Within r2SCAN, GaAl<sub>6</sub>NSb<sub>6</sub> (space group Cm) is found to have a ρ<sub>calc</sub> of 4.505 g cm⁻³, a mean nearest-neighbor separation of 2.451 Å, a lattice parameter a of 17.87 Å, a lattice constant b of 4.217 Å, a lattice parameter c of 10.23 Å and a β (conventional cell) of 111.1 °.
Within r2SCAN, ZrMn<sub>6</sub>GaSi<sub>5</sub> (space group P-6m2) is found to have a ρ<sub>calc</sub> of 6.091 g cm⁻³, a mean nearest-neighbor separation of 2.473 Å, a lattice parameter a of 4.986 Å, a lattice parameter c of 7.991 Å and a first-shell ⟨d⟩ at the Si site of 2.581 Å.
Ir<sub>2</sub>Cu<sub>5</sub> (space group R-3m) was studied in PBEsol, where its ρ<sub>calc</sub> equals 13.38 g cm⁻³, its mean nearest-neighbor separation equals 2.542 Å, its lattice parameter a equals 2.636 Å, its lattice parameter c equals 43.43 Å and its average of the 12 shortest interatomic distances from the Ir site equals 2.648 Å.
Within r2SCAN, LaCuAuGa<sub>2</sub> (space group I-4m2) is found to have a ρ<sub>calc</sub> of 9.071 g cm⁻³, a mean nearest-neighbor separation of 2.694 Å, a lattice parameter a of 4.412 Å, a lattice parameter c of 10.14 Å and an average of the 5 shortest interatomic distances from the Ga site of 2.542 Å.
Within PBEsol, SnZn<sub>3</sub>S<sub>2</sub>Se<sub>2</sub> (space group Cmm2) is found to have a ρ<sub>calc</sub> of 4.934 g cm⁻³, a mean nearest-neighbor separation of 2.398 Å, a lattice parameter a of 7.738 Å, a lattice constant b of 9.098 Å, a lattice parameter c of 5.133 Å and an average of the 4 shortest interatomic distances from the Sn site of 2.744 Å.
Within r2SCAN, NiPtIn<sub>3</sub> (space group P2/m) is found to have a ρ<sub>calc</sub> of 10.41 g cm⁻³, a mean nearest-neighbor separation of 2.699 Å, a lattice parameter a of 5.422 Å, a lattice constant b of 4.502 Å, a lattice parameter c of 7.813 Å and a β (conventional cell) of 90.23 °.
As measured, AsTlF6 (R-3) has a = 7.55 Å (powder XRD). Within PBEsol, AsTlF<sub>6</sub> (space group R-3) is found to have a ρ<sub>calc</sub> of 4.984 g cm⁻³, a mean nearest-neighbor separation of 2.037 Å, a lattice parameter a of 5.571 Å, a lattice parameter c of 14.62 Å and an average of the 6 shortest interatomic distances from the As site of 2.014 Å.
Within r2SCAN, ScMo<sub>2</sub>AlIn<sub>3</sub> (space group Cmmm) (ordering with Cmmm symmetry, 25% of pairs unlike) is found to have a ρ<sub>calc</sub> of 7.548 g cm⁻³, a mean nearest-neighbor separation of 2.786 Å, a lattice parameter a of 5.525 Å, a lattice constant b of 9.963 Å and a lattice parameter c of 9.724 Å.
When O2 (solid, Pm-3n) is measured, the density is 1.359 g/cm³ (54.36 K, solid at melting point). O (space group Cmcm) was studied in rev-vdW-DF2, where its ρ<sub>calc</sub> equals 2.185 g cm⁻³, its mean nearest-neighbor separation equals 1.232 Å, its lattice parameter a equals 4.078 Å, its lattice constant b equals 7.848 Å, its lattice parameter c equals 3.039 Å and its first-shell ⟨d⟩ at the O site equals 1.232 Å.
Ba2LaRhO6 (space group C2/m) was studied in r2SCAN, where its ρ<sub>calc</sub> equals 6.526 g cm⁻³, its mean nearest-neighbor separation equals 2.162 Å, its lattice parameter a equals 10.44 Å, its lattice constant b equals 6.013 Å, its lattice parameter c equals 6.085 Å and its β (conventional cell) equals 125.3 °.
SnTaSTe<sub>3</sub> (space group P3m1) was studied in r²SCAN+D3(BJ), where its ρ<sub>calc</sub> equals 7.068 g cm⁻³, its mean nearest-neighbor separation equals 2.758 Å, its lattice parameter a equals 3.818 Å, its lattice parameter c equals 13.30 Å and its average of the 6 shortest interatomic distances from the Sn site equals 2.882 Å.
Ba2HgAs2 (space group Cmc21) was studied in r2SCAN, where its ρ<sub>calc</sub> equals 6.317 g cm⁻³, its mean nearest-neighbor separation equals 2.971 Å, its lattice parameter a equals 4.620 Å, its lattice constant b equals 17.58 Å, its lattice parameter c equals 8.093 Å and its average of the 4 shortest interatomic distances from the Hg site equals 2.869 Å.
Ir<sub>2</sub>PtPd (space group P4/mmm) was studied in r2SCAN, where its ρ<sub>calc</sub> equals 19.50 g cm⁻³, its mean nearest-neighbor separation equals 2.736 Å, its lattice parameter a equals 2.754 Å, its lattice parameter c equals 7.702 Å and its average of the 12 shortest interatomic distances from the Pd site equals 2.748 Å.
Within HSE06, MgHgZn<sub>2</sub>Te<sub>4</sub> (space group C2) is found to have a ρ<sub>calc</sub> of 5.686 g cm⁻³ and a mean nearest-neighbor separation of 2.703 Å.
As measured, CrP (Pnma) has a density of 5.5 g/cm³ (single crystal, 300 K, electrolytic crystals, specific gravity). Within PBEsol, CrP (space group Cmcm) is found to have a ρ<sub>calc</sub> of 6.004 g cm⁻³, a mean nearest-neighbor separation of 2.232 Å, a lattice parameter a of 2.969 Å, a lattice constant b of 7.954 Å, a lattice parameter c of 3.887 Å and an average of the 2 shortest interatomic distances from the P site of 2.262 Å.
SrLi2S2 (space group I41/amd) was studied in HSE06, where its ρ<sub>calc</sub> equals 2.422 g cm⁻³, its mean nearest-neighbor separation equals 2.426 Å, its lattice parameter a equals 6.024 Å, its lattice parameter c equals 12.52 Å and its average of the 2 shortest interatomic distances from the S site equals 2.291 Å.
Ba<sub>2</sub>BiVN<sub>4</sub> (space group P4mm) was studied in r2SCAN, where its ρ<sub>calc</sub> equals 6.795 g cm⁻³, its mean nearest-neighbor separation equals 2.224 Å, its lattice parameter a equals 4.063 Å, its lattice parameter c equals 8.744 Å and its first-shell ⟨d⟩ at the Bi site equals 2.279 Å.
Within PBEsol, Co5Cu2 (space group C2/m) is found to have a ρ<sub>calc</sub> of 9.409 g cm⁻³, a mean nearest-neighbor separation of 2.439 Å, a lattice parameter a of 7.777 Å, a lattice constant b of 3.501 Å, a lattice parameter c of 5.524 Å and a β (conventional cell) of 98.28 °.
Co<sub>2</sub>NiAl<sub>3</sub> (space group P3m1) was studied in PBEsol, where its ρ<sub>calc</sub> equals 5.585 g cm⁻³, its mean nearest-neighbor separation equals 2.472 Å, its lattice parameter a equals 2.664 Å, its lattice parameter c equals 12.46 Å and its average of the 12 shortest interatomic distances from the Ni site equals 2.562 Å.
MgYPd (space group Pnma) was studied in r2SCAN, where its ρ<sub>calc</sub> equals 5.626 g cm⁻³, its mean nearest-neighbor separation equals 2.841 Å, its lattice parameter a equals 7.148 Å, its lattice constant b equals 4.203 Å, its lattice parameter c equals 8.630 Å and its shortest interatomic distance involving Pd equals 2.767 Å.
Zr<sub>5</sub>Ga<sub>6</sub> (space group Cmmm) was studied in r2SCAN, where its ρ<sub>calc</sub> equals 6.994 g cm⁻³, its mean nearest-neighbor separation equals 2.619 Å, its lattice parameter a equals 3.872 Å, its lattice constant b equals 27.69 Å, its lattice parameter c equals 3.873 Å and its first-shell ⟨d⟩ at the Zr site equals 3.174 Å.
Within r2SCAN, SnWS<sub>4</sub> (space group P-4m2) is found to have a ρ<sub>calc</sub> of 5.756 g cm⁻³, a mean nearest-neighbor separation of 2.473 Å, a lattice parameter a of 7.055 Å, a lattice parameter c of 9.988 Å and an average of the 6 shortest interatomic distances from the W site of 2.463 Å.
CoNi (space group P4/nmm) was studied in PBEsol, where its ρ<sub>calc</sub> equals 9.425 g cm⁻³, its mean nearest-neighbor separation equals 2.441 Å, its lattice parameter a equals 2.444 Å, its lattice parameter c equals 6.942 Å and its average of the 12 shortest interatomic distances from the Ni site equals 2.452 Å.
Within PBEsol, Mg₄SSeTe₂ (space group Aem2, #39) is found to have a ρ<sub>calc</sub> of 3.382 g cm⁻³, a mean nearest-neighbor separation of 2.557 Å, a lattice parameter a of 8.681 Å, a lattice constant b of 8.660 Å, a lattice parameter c of 12.11 Å and an average of the 4 shortest interatomic distances from the Mg site of 2.651 Å.
Cu2TiSe2Te (space group Imm2) was studied in r2SCAN, where its ρ<sub>calc</sub> equals 5.448 g cm⁻³, its mean nearest-neighbor separation equals 2.431 Å, its lattice parameter a equals 4.060 Å, its lattice constant b equals 11.87 Å, its lattice parameter c equals 5.827 Å and its average of the 4 shortest interatomic distances from the Ti site equals 2.530 Å.
Within PBEsol, K<sub>2</sub>AgAuS<sub>2</sub> (space group Ama2) is found to have a ρ<sub>calc</sub> of 5.098 g cm⁻³, a mean nearest-neighbor separation of 2.738 Å, a lattice parameter a of 9.241 Å, a lattice constant b of 14.85 Å and a lattice parameter c of 8.493 Å.
RuIr<sub>2</sub>Ge (space group Fm-3m) was studied in PBEsol, where its ρ<sub>calc</sub> equals 16.19 g cm⁻³, its mean nearest-neighbor separation equals 2.649 Å, its lattice parameter a equals 6.118 Å and its average of the 8 shortest interatomic distances from the Ru site equals 2.649 Å.
Within r²SCAN+D3(BJ), Au<sub>2</sub>Bi<sub>2</sub>ZrO<sub>4</sub>Se<sub>2</sub> (space group I4/mmm) is found to have a ρ<sub>calc</sub> of 10.32 g cm⁻³, a mean nearest-neighbor separation of 2.454 Å, a lattice parameter a of 3.808 Å, a lattice parameter c of 24.96 Å and an average of the 8 shortest interatomic distances from the Au site of 2.756 Å.
In the lab, YCoGa5 (P4/mmm) shows a = 4.213, c = 6.793 Å (HoCoGa5-type tetragonal, single crystal, 296 K, single-crystal X-ray diffraction). Within r2SCAN, YCoGa<sub>5</sub> (space group P4/mmm) is found to have a ρ<sub>calc</sub> of 6.957 g cm⁻³, a mean nearest-neighbor separation of 2.594 Å, a lattice parameter a of 4.186 Å, a lattice parameter c of 6.761 Å and an average of the 14 shortest interatomic distances from the Y site of 3.027 Å.
SrSiF<sub>6</sub> (space group R-3) was studied in PBEsol, where its ρ<sub>calc</sub> equals 2.788 g cm⁻³, its mean nearest-neighbor separation equals 1.790 Å, its lattice parameter a equals 5.780 Å, its lattice parameter c equals 14.19 Å and its average of the 6 shortest interatomic distances from the Si site equals 1.704 Å.
Ba<sub>2</sub>BiO<sub>3</sub>F (space group P4/nmm) was studied in HSE06, where its ρ<sub>calc</sub> equals 6.463 g cm⁻³, its mean nearest-neighbor separation equals 2.313 Å, its lattice parameter a equals 4.562 Å, its lattice parameter c equals 13.59 Å and its average of the 5 shortest interatomic distances from the Bi site equals 2.248 Å.
Experimentally, PdSe2 (distorted pyrite-type orthorhombic, Pbca) has a density of 6.77 g/cm³. Within r2SCAN, PdSe<sub>2</sub> (space group Pnnm) is found to have a ρ<sub>calc</sub> of 7.037 g cm⁻³, a mean nearest-neighbor separation of 2.459 Å, a lattice parameter a of 5.101 Å, a lattice constant b of 6.190 Å, a lattice parameter c of 3.951 Å and an average of the 6 shortest interatomic distances from the Pd site of 2.611 Å.